Simulation summary

Within GFN1-xTB (tight binding), Ga<sub>2</sub>Al<sub>2</sub>As<sub>3</sub>Bi in No. 42 is found to have an atomic volume of 26.1 A^3/atom. Within GGA-PBEsol, the Lu-Pt-Al compound Lu<sub>2</sub>PtAl<sub>3</sub> in No. 166 is found to have an atomic volume of 18.1 A^3/atom. Within optB88-vdW, CoPt2NiSi2 in R3m is found to have an atomic volume of 14.1 A^3/atom. Within r²SCAN, Hg₃STeSe in P2₁, #4 is found to have an atomic volume of 30.2 A^3/atom. Within HSE12s, the tin silicide Sn<sub>3</sub>Si<sub>7</sub> in No. 119 (-1% biaxial strain in the (001) plane) is found to have an atomic volume of 23.6 A^3/atom. Within HSE, the Hf-Zr-Ga-Al compound Hf<sub>2</sub>ZrGa<sub>3</sub>Al<sub>6</sub> in No. 69 (at 6 GPa) is found to have an atomic volume of 16.5 A^3/atom. Sr<sub>8</sub>N<sub>4</sub>Se in No. 216 was studied in r²SCAN, where its atomic volume equals 28.4 A^3/atom. the magnesium mercury telluride MgHgTe<sub>2</sub> in No. 115 was studied in vdW-DF-cx, where its atomic volume equals 34.4 A^3/atom. Within GGA-PBEsol, the indium gallium antimonide In<sub>2</sub>Ga<sub>3</sub>Sb<sub>5</sub> in No. 160 is found to have an atomic volume of 31.0 A^3/atom. Within SevenNet-0 (machine-learned potential), the titanium tantalum carbide TiTaC in No. 11 is found to have an atomic volume of 13.7 A^3/atom. Sn3Pb3S2Se4 in C2 was studied in PET-OMat-S (machine-learned potential), where its atomic volume equals 28.1 A^3/atom. Within PET-OMAD-S (machine-learned potential), BaSO4 in I41/amd is found to have an atomic volume of 16.0 A^3/atom. In experiments on BaSO4 (Pnma), the volume is 14.44 Å³/atom (293 K, diffraction). Within HSE, ZrSSe in No. 62 is found to have an atomic volume of 21.6 A^3/atom. HgAsP in R3m was studied in GGA-PBEsol, where its atomic volume equals 23.8 A^3/atom. β-tellurium(VI) oxide was studied in r²SCAN, where its atomic volume equals 11.5 A^3/atom. Experiment gives TeO3 (R-3c) a volume of 11.27 Å³/atom (diffraction). Nb<sub>4</sub>B<sub>2</sub>SnP in No. 187 was studied in SevenNet-l3i5 (machine-learned potential), where its atomic volume equals 15.3 A^3/atom. Within SevenNet-l3i5 (machine-learned potential), A15 Ti<sub>3</sub>Ir is found to have an atomic volume of 15.8 A^3/atom. In experiments on Ti3Ir (Pm-3n), the volume is 15.71 Å³/atom (diffraction). tungsten hemiboride in No. 140 (+4.5% uniaxial strain along [100]) was studied in LDA, where its atomic volume equals 12.2 A^3/atom. In the lab, unstrained W2B (I4/mcm) shows a volume of 12.26 Å³/atom (diffraction). Within GGA-PBEsol, the strontium calcium tin oxide Sr<sub>2</sub>CaSnO in No. 123 is found to have an atomic volume of 25.0 A^3/atom. Within r²SCAN, the Gd-Mn-Co compound Gd<sub>2</sub>MnCo<sub>2</sub> in No. 71 (remark: not the ground state) is found to have an atomic volume of 18.9 A^3/atom. Within MACE-MPA-0 (machine-learned potential), the Zn-Co-Ga compound ZnCo<sub>2</sub>Ga in No. 225 is found to have an atomic volume of 12.0 A^3/atom. SrCO3 in R3m (+0.75% uniaxial strain along [0001]) was studied in BEEF-vdW, where its atomic volume equals 13.8 A^3/atom. Experiment gives unstrained SrCO3 (Pnma) a volume of 12.84 Å³/atom (diffraction). Within vdW-DF-cx, the Zr-Zn-Ga compound ZrZnGa in No. 216 is found to have an atomic volume of 18.4 A^3/atom. TiZrB4 in P6/mmm was studied in PET-OMAD-S (machine-learned potential), where its atomic volume equals 9.2 A^3/atom.